* SrLaMnTaO6 (space group Pc): r2SCAN+U B0 149 GPa
* magnesium cadmium nitride Mg2CdN2 (space group No. 139): r2SCAN meta-GGA B0 112 GPa
* La7PBr12 (space group No. 148): r2SCAN+rVV10 B0 21 GPa
* CaMg2UN4 (space group I4/mmm): r2SCAN meta-GGA B0 149 GPa
* In2Te3 (space group Imm2): r2SCAN+rVV10 B0 25 GPa
* Ba(ClO4)2 (space group No. 70): r2SCAN+rVV10 B0 46 GPa
* Tl6Si2O7 (space group P-3): r2SCAN meta-GGA B0 21 GPa
* pyrite-type SnO2 (space group Pa-3): r2SCAN+rVV10 B0 235 GPa [measured: bulk modulus = 252 GPa (powder, multi-anvil X-ray diffraction)]
* Ba2Zn2Sb2O (space group No. 194): r2SCAN meta-GGA B0 50 GPa
* In4GeSe4 (space group No. 205): r2SCAN+rVV10 B0 33 GPa
* Ag2HgSiS4 (space group No. 31): r2SCAN+rVV10 B0 64 GPa
* barium tin sulfide BaSn3S4 (space group No. 14): r2SCAN+rVV10 B0 35 GPa
* CsNa2AsO4 (space group I-42m): r2SCAN meta-GGA B0 46 GPa
* ScSbS3 (space group No. 62): r2SCAN meta-GGA B0 30 GPa
* strontium copper oxide Sr4Cu2O7 (space group No. 65): r2SCAN+rVV10 B0 60 GPa
* Co7Ni3 (space group Amm2): DFT (PBEsol) B0 239 GPa
* Lu2O2S (space group P-3m1): r2SCAN meta-GGA B0 137 GPa
* magnesium molybdenum sulfide MgMo3S4 (space group No. 2): r2SCAN meta-GGA B0 93 GPa
* antifluorite K2Te: r2SCAN+rVV10 B0 15 GPa
* Hf3GeN (space group No. 63): r2SCAN+rVV10 B0 185 GPa
* LaY2Ge4 (space group Immm): r2SCAN meta-GGA B0 76 GPa
* tantalum cobalt phosphide TaCoP (space group No. 62): r2SCAN meta-GGA B0 265 GPa
* half-Heusler YNiBi: r2SCAN meta-GGA B0 88 GPa
* Tb4GeSi3 (space group Pmm2): r2SCAN meta-GGA B0 93 GPa
* Ce-Mg-Rh compound CeMg4Rh2 (space group No. 136): r2SCAN meta-GGA B0 56 GPa
* Ce4Ge5Si2 (space group No. 10): r2SCAN meta-GGA B0 75 GPa
* zinc manganese iron oxide ZnMnFe4O8 (space group No. 216): r2SCAN meta-GGA B0 179 GPa
* Mg2Ru3O8 (space group C2/m): r2SCAN meta-GGA B0 139 GPa
* samarium magnesium germanide Sm2MgGe2 (space group No. 127): r2SCAN meta-GGA B0 75 GPa
* gadolinium tin iodide Gd2SnI2 (space group No. 164): r2SCAN+rVV10 B0 24 GPa
* Fe-Co-Al compound FeCo3Al2 (space group No. 164): r2SCAN meta-GGA B0 194 GPa
* CuZnW2O8 (space group P-1): r2SCAN meta-GGA B0 139 GPa